At the r2SCAN+U level, V2Ca4O9 [P-1] shows a ρ_calc of 2.95 g/cc and a signed distance to the hull of all other phases (positive above) of 49 meV/atom.
According to HSE06, SrZn4Te5 [P213] has a calculated bandgap energy of 2.2 eV.
At the r2SCAN level, MoTaZr4C2N2 [Pmma] shows a net magnetic moment μ of 0.0 μ_B/atom.
At the r2SCAN level, HfFe6Sn6 [P6/mmm] shows a net magnetic moment μ of 0.0 μ_B/atom.
At the r2SCAN level, Ga2Sc4ZnGeS12 [P21] shows a net magnetic moment μ of 0.0 μ_B/atom.
According to r2SCAN, He(i) in OsSc2 [Fd-3m] has an interstitial helium binding energy of -1.27 eV, a change in cell volume induced by one extra helium atom of 5.1 Å³ and a ΔM_tot of the cell on adding one He atom of -1.27 μ_B.
At the an estimate of Ce³⁺'s light (PBEsol ΔSCF and a learned potential's force constants) level, Gd2LiSiB3O10 [P21] shows an estimated Stokes shift for trivalent cerium of 0.14 eV and an estimated bandwidth of each component of the Ce³⁺ emission doublet at 300 K of 167 meV.
According to PBEsol, Nb6O [Fddd] has a compression modulus of 204 GPa.
According to r2SCAN+rVV10, In7TlTe8Se4 [P1] has an average volume per atom of 34 Å³ per atom.
According to r2SCAN, the Pd7Ni5 (30-2) surface [C2/m] has a work function of 4.8 eV.
According to r2SCAN, BaRb3IO6 [R-3c] has a net magnetic moment μ of 0.0 μ_B/atom.
At the r2SCAN+rVV10 level, Ga2Ac4AsN5 [C2/c] shows an average volume per atom of 19 Å³ per atom.
At the r2SCAN+rVV10 level, the NiMgF6 (01-12) surface [R-3] shows an IE (semilocal DFT) of 10.23 eV and an electron affinity Eea calculated with a semilocal XC functional of 8.07 eV.
At the the study of a defect (r2SCAN, against HSE06's band edges) level, H(i) in AlAg2BSe4 [I-4] shows an energy of formation of the defect with the Fermi energy at the gap centre, in the growth limit that favours it of 1.42 eV.
According to HSE06, MnMgCu9TlSb4S13 [C2] has a net magnetic moment μ of 0.2 μ_B/atom.
At the r2SCAN level, the (10-1) surface of PtRhO4 [P2/m] shows a γ_surf of 1.2 J/m2.